W-Pd compound WPd3 [I4/mmm, #139], +2% uniaxial strain along [110]
functional: r2SCAN
lattice constant a: 3.882 Å
lattice constant c: 7.899 Å
density: 14.04 g/cm³
mean distance to the nearest neighbour: 2.714 Å
shortest distance from Pd to its first shell of neighbours: 2.714 Å
longest distance from Pd to its first shell of neighbours: 2.775 Å

ZrMg2S3O [Cm, #8]
functional: r2SCAN
lattice constant a: 14.32 Å
lattice constant b: 3.639 Å
lattice constant c: 5.784 Å
density: 2.805 g/cm³
mean distance to the nearest neighbour: 2.240 Å
β of the conventional cell: 98.05 °

Ge2Si [I-4m2, #119]
functional: r2SCAN
lattice constant a: 3.951 Å
lattice constant c: 16.76 Å
density: 4.402 g/cm³
mean distance to the nearest neighbour: 2.412 Å

Ir2Ni [P-3m1], +1% uniaxial strain along [11-20]
functional: r2SCAN
lattice constant a: 2.680 Å
lattice constant c: 6.342 Å
density: 18.53 g/cm³
mean distance to the nearest neighbour: 2.576 Å
shortest distance from Ni to its first shell of neighbours: 2.576 Å
longest distance from Ni to its first shell of neighbours: 2.707 Å

indium gallium aluminum antimonide (InGa3AlSb5) [R3m, #160], +1% biaxial strain in the (0001) plane
functional: r2SCAN
lattice constant a: 4.448 Å
lattice constant c: 53.72 Å
density: 5.195 g/cm³
mean distance to the nearest neighbour: 2.679 Å
shortest distance from Al to its first shell of neighbours: 2.678 Å
longest distance from Al to its first shell of neighbours: 2.703 Å

rubidium potassium thallium bromide (RbK2TlBr4) [P2/m, #10]
functional: r2SCAN
lattice constant a: 8.192 Å
lattice constant b: 4.734 Å
lattice constant c: 8.242 Å
density: 3.786 g/cm³
mean distance to the nearest neighbour: 3.323 Å
β of the conventional cell: 109.3 °

FeCaOS [P21, #4], +2.4% biaxial strain in the (100) plane
functional: HSE06
lattice constant a: 3.720 Å
lattice constant b: 5.903 Å
lattice constant c: 7.003 Å
density: 3.242 g/cm³
mean distance to the nearest neighbour: 2.157 Å
shortest distance from Ca to its first shell of neighbours: 2.313 Å

SrZn2GaGe [Fmm2]
functional: r2SCAN
lattice constant a: 6.072 Å
lattice constant b: 6.073 Å
lattice constant c: 10.86 Å
density: 5.985 g/cm³
mean distance to the nearest neighbour: 2.700 Å
mean distance from Ga to its 5 nearest neighbours: 2.562 Å

gallium nitride (GaN), +2.4% uniaxial strain along [1-100]
functional: r2SCAN
lattice constant a: 3.241 Å
lattice constant c: 5.172 Å
density: 6.006 g/cm³
mean distance to the nearest neighbour: 1.957 Å
shortest distance from Ga to its first shell of neighbours: 1.957 Å
longest distance from Ga to its first shell of neighbours: 1.967 Å
experimental value: unstrained GaN (hexagonal, P63mc): a = 3.19, c = 5.18 Å, density = 6.1 g/cm³ (293 K)

CdZnSSe [P3m1], -1.6% biaxial strain in the (0001) plane
functional: HSE06
lattice constant a: 4.027 Å
lattice constant c: 20.36 Å
density: 5.032 g/cm³
mean distance to the nearest neighbour: 2.441 Å
shortest distance from Cd to its first shell of neighbours: 2.512 Å
longest distance from Cd to its first shell of neighbours: 2.647 Å

SnSiGe2 [P3m1, #156]
functional: r2SCAN
lattice constant a: 4.127 Å
lattice constant c: 20.28 Å
density: 4.865 g/cm³
mean distance to the nearest neighbour: 2.473 Å

lanthanum rhodium palladium boride (LaRh2PdB) [P4/mmm, #123]
functional: r2SCAN
lattice constant a: 4.274 Å
lattice constant c: 4.314 Å
density: 9.731 g/cm³
mean distance to the nearest neighbour: 2.318 Å
mean distance from Pd to its 2 nearest neighbours: 2.157 Å

Sr4N2HCl [R-3m]
functional: r2SCAN
lattice constant a: 3.850 Å
lattice constant c: 40.03 Å
density: 4.024 g/cm³
mean distance to the nearest neighbour: 2.696 Å

Ti-Ir-Rh-In compound TiIrRhIn [I-4m2, #119], +0.5% biaxial strain in the (001) plane
functional: r2SCAN
lattice constant a: 4.241 Å
lattice constant c: 6.965 Å
density: 12.14 g/cm³
mean distance to the nearest neighbour: 2.744 Å
shortest distance from Ti to its first shell of neighbours: 2.744 Å
longest distance from Ti to its first shell of neighbours: 2.999 Å

ZrCoNiZn [F-43m], +0.5% uniaxial strain along [111]
functional: r2SCAN
lattice constant a: 6.022 Å
density: 8.341 g/cm³
mean distance to the nearest neighbour: 2.603 Å
shortest distance from Zn to its first shell of neighbours: 2.602 Å
longest distance from Zn to its first shell of neighbours: 2.623 Å
mean transverse strain: -0.147 %

Pt-Ni compound Pt4Ni [I4/m, #87]
functional: r2SCAN
lattice constant a: 6.121 Å
lattice constant c: 3.882 Å
density: 19.16 g/cm³
mean distance to the nearest neighbour: 2.708 Å
mean distance from Ni to its 12 nearest neighbours: 2.732 Å

KTlSeS [Ima2], +1.5% uniaxial strain along [010]
functional: r2SCAN
lattice constant a: 7.019 Å
lattice constant b: 8.120 Å
lattice constant c: 7.956 Å
density: 5.193 g/cm³
mean distance to the nearest neighbour: 2.816 Å
shortest distance from Tl to its first shell of neighbours: 2.584 Å

hexagonal GeO2, -1.5% biaxial strain in the (0001) plane
functional: r2SCAN
lattice constant a: 4.913 Å
lattice constant c: 5.714 Å
density: 4.363 g/cm³
mean distance to the nearest neighbour: 1.742 Å
shortest distance from O to its first shell of neighbours: 1.742 Å
longest distance from O to its first shell of neighbours: 1.749 Å
experimental value: unstrained GeO2 (alpha-quartz type, P3221): a = 4.987, c = 5.652 Å (300 K, diffraction); unstrained GeO2 (hexagonal, α-quartz type, P3121): density = 4.228 g/cm³

HfTi2In [P4/mmm]
functional: PBEsol
lattice constant a: 4.231 Å
lattice constant c: 4.145 Å
density: 8.706 g/cm³
mean distance to the nearest neighbour: 2.962 Å

Y3C2 [P-3m1]
functional: r2SCAN
lattice constant a: 3.634 Å
lattice constant c: 9.306 Å
density: 4.535 g/cm³
mean distance to the nearest neighbour: 2.436 Å

ZrGeO4 [Cmmm, #65]
functional: HSE06
lattice constant a: 6.505 Å
lattice constant b: 6.664 Å
lattice constant c: 3.059 Å
density: 5.706 g/cm³
mean distance to the nearest neighbour: 1.933 Å
shortest distance from Ge to its first shell of neighbours: 1.877 Å

Hg3STe2 [Imm2, #44]
functional: r2SCAN
lattice constant a: 4.506 Å
lattice constant b: 13.54 Å
lattice constant c: 6.312 Å
density: 7.668 g/cm³
mean distance to the nearest neighbour: 2.662 Å

hafnium niobium oxide (HfNb2O7) [Pa-3, #205], at 2 GPa
functional: r2SCAN
lattice constant a: 9.052 Å
density: 4.266 g/cm³
mean distance to the nearest neighbour: 1.849 Å
shortest distance from Hf to its first shell of neighbours: 2.054 Å
longest distance from Hf to its first shell of neighbours: 2.054 Å
change in volume: -4.612 %

Cd2HgZn3S6 [P3m1]
functional: r2SCAN
lattice constant a: 3.968 Å
lattice constant c: 19.75 Å
density: 5.018 g/cm³
mean distance to the nearest neighbour: 2.397 Å
shortest distance from Zn to its first shell of neighbours: 2.316 Å
longest distance from Zn to its first shell of neighbours: 2.397 Å

TiSi2C3 [I-4m2], +1.5% uniaxial strain along [001]
functional: r2SCAN
lattice constant a: 3.138 Å
lattice constant c: 13.82 Å
density: 3.419 g/cm³
mean distance to the nearest neighbour: 1.922 Å
shortest distance from Ti to its first shell of neighbours: 2.029 Å
longest distance from Ti to its first shell of neighbours: 2.029 Å

Ta2Nb2CN [P3m1]
functional: r2SCAN
lattice constant a: 3.116 Å
lattice constant c: 9.793 Å
density: 11.57 g/cm³
mean distance to the nearest neighbour: 2.179 Å

Si5C [P-6m2, #187]
functional: r2SCAN
lattice constant a: 3.576 Å
lattice constant c: 18.09 Å
density: 2.527 g/cm³
mean distance to the nearest neighbour: 2.130 Å
shortest distance from C to its first shell of neighbours: 1.926 Å
longest distance from C to its first shell of neighbours: 2.139 Å

Sc3As2S [Immm, #71], at 20 GPa
functional: r2SCAN
lattice constant a: 3.619 Å
lattice constant b: 5.125 Å
lattice constant c: 10.86 Å
density: 5.222 g/cm³
mean distance to the nearest neighbour: 2.549 Å
shortest distance from Sc to its first shell of neighbours: 2.535 Å

Al3GaAs2PSb [Pm, #6], -0.5% biaxial strain in the (001) plane
functional: HSE06
lattice constant a: 7.013 Å
lattice constant b: 4.045 Å
lattice constant c: 7.066 Å
density: 3.979 g/cm³
mean distance to the nearest neighbour: 2.445 Å
shortest distance from As to its first shell of neighbours: 2.446 Å

CsH2N [Cm, #8], +2% biaxial strain in the (100) plane
functional: r2SCAN
lattice constant a: 7.246 Å
lattice constant b: 5.109 Å
lattice constant c: 4.327 Å
density: 3.234 g/cm³
mean distance to the nearest neighbour: 1.512 Å
shortest distance from Cs to its first shell of neighbours: 2.975 Å
experimental value: unstrained CsH2N (tetragonal, P4/nmm): density = 3.7 g/cm³ (298 K)

calcium platinum lead oxide (CaPtPb2O6) [Cmmm, #65]
functional: r2SCAN
lattice constant a: 7.566 Å
lattice constant b: 10.69 Å
lattice constant c: 3.489 Å
density: 8.776 g/cm³
mean distance to the nearest neighbour: 2.100 Å
shortest distance from Pb to its first shell of neighbours: 2.169 Å

wurtzite InSb [P63mc, #186], -3% biaxial strain in the (0001) plane
functional: r2SCAN
lattice constant a: 4.486 Å
lattice constant c: 7.726 Å
density: 5.835 g/cm³
mean distance to the nearest neighbour: 2.788 Å
shortest distance from In to its first shell of neighbours: 2.788 Å
longest distance from In to its first shell of neighbours: 2.831 Å
experimental value: InSb (P63mc): a = 4.571, c = 7.522 Å (nanostructure, X-ray diffraction); unstrained InSb (F-43m): density = 5.77 g/cm³ (300 K)